[HSE06@PBE] WMoS4 (P-3m1): computed minimum direct energy gap = 2.068 eV; vs measured: WMoS4 (alloy, P63/mmc): smallest direct gap 1.85 eV (photoluminescence)